Calculated properties

Within PET-OMat-S (machine-learned potential), monoclinic tantalum niobium carbide (Ta2NbC3) (space group C2/m, no. 12) (C2/m site ordering) is found to have a bulk modulus K of 306 GPa.

Within PBEsol, merenskyite (palladium ditelluride) (biaxial ε_∥ = +1.2%, (0001) plane) is found to have a density of states N(E) averaged over approximately E_F ± 0.2 eV of 0.483 states/eV per atom, a Fermi-surface average of v_F of 6.546 10⁵ m/s, an energy relative to the unstrained structure of 2.576 meV/atom and a mean biaxial stress (tension positive) of 1.447 GPa.

Within PET-OMAD-S (machine-learned potential), tetragonal strontium indium vanadium oxide (Sr2InVO6) (space group P4/mmm, no. 123) is found to have a stiffness matrix element C44 of 47.24 GPa, a polycrystalline Poisson's ratio ν (Hill average) of 0.297, a longitudinal acoustic velocity (polycrystalline average) of 6.511 km/s, a transverse acoustic velocity v_T in polycrystalline form of 3.497 km/s and a Debye temperature from elastic wave velocities of 497.7 K.

In experiments on CaSi2 (layered Zintl phase, R-3m), the highest zone-centre phonon is 415 cm⁻¹ (powder, Raman spectroscopy). Within WC, EuGe2-type calcium disilicide (remark: without LO-TO splitting) is found to have a highest-frequency Γ mode without LO–TO splitting of 433 1/cm.

Experiment gives Si2N2O (Cmc21) a = 8.872, b = 5.492, c = 4.849 Å (diffraction, on the paper's own axes). Experiment gives unstrained Si2N2O (sinoite, Cmc21) a density of 2.84 g/cm³ (calculated density). Within PBE, sinoite (disilicon dinitride oxide) (under uniaxial strain of -2% in the [100] direction) is found to have a cell parameter a of 8.786 Å, a lattice parameter b of 5.582 Å, a lattice constant c of 4.907 Å, a D_calc of 2.765 g cm⁻³, an avg. NN distance r_NN of 1.671 Å and a shortest Si nearest-neighbour distance of 1.630 Å.

monoclinic indium scandium aluminum oxide (InScAl2O6) (space group P2_1/c, no. 14) (biaxial ε_∥ = -0.5%, (001) plane) was studied in PBE, where its longest O–neighbour distance in the first coordination sphere equals 1.856 Å and its out-of-plane strain normal to (001) equals 0.276 %.

cubic intermetallic CoAg (space group Pm-3m, no. 221) was studied in PBEsol, where its magnetic moment equals 0.8 Bohr magnetons per atom.

monoclinic tin cadmium oxide (Sn3CdO4) (space group C2/m, no. 12) (biaxial ε_∥ = +3.6%, (001) plane) was studied in rev-vdW-DF2, where its cell parameter a equals 5.071 Å, its lattice parameter b equals 4.800 Å, its lattice constant c equals 22.56 Å, its D_calc equals 6.457 g cm⁻³, its avg. NN distance r_NN equals 2.185 Å and its shortest Sn nearest-neighbour distance equals 2.144 Å.

tiemannite (mercuric selenide) (+2.4% biaxial strain in (001), no Poisson relaxation) was studied in Stillinger-Weber (force field), where its lowest optical-branch frequency at the BZ center (negative for an imaginary mode) equals 206.1 1/cm.

Measurements on unstrained CuNbO3 (C2/m) find a smallest direct gap of 2.09 eV (powder, diffuse reflectance). Within HSE06, rhombohedral copper niobium oxide (CuNbO3) (space group R-3c, no. 167) (+2% biaxial strain in (0001), no Poisson relaxation) is found to have a calculated minimum direct energy gap of 1.368 eV.

Within PBEsol, rhombohedral ruthenium molybdenum nitride (RuMoN2) (space group R-3m, no. 166) is found to have a volume of 10 Å3/atom.

As measured, Cs2LiYCl6 (Fm-3m) has a volume of 28.82 Å³/atom (diffraction). CLYC (cesium lithium yttrium chloride) was studied in PBEsol, where its volume equals 28 Å3/atom.

Within PET-MAD-S 1.6 (machine-learned potential), orthorhombic intermetallic AgAl (space group Pmmn, no. 59) (biaxial ε_∥ = +1.2%, (010) plane) is found to have a lowest optical-branch frequency at the BZ center (negative for an imaginary mode) of 93.36 1/cm.

Within PBE, rhombohedral Pb5S4Se (space group R-3m, no. 166) (under uniaxial strain of -0.8% in the [1-100] direction) is found to have a volume of 28 Å3/atom.

Within RPBE, hexagonal Co3Ge2Hf3Si (space group P-6, no. 174) (remark: doubtful) is found to have a heat of formation of -0.6 eV/atom.

Within PBE, a two-dimensional crystal of Al2SSe is found to have a calculated minimum direct energy gap of 2.679 eV.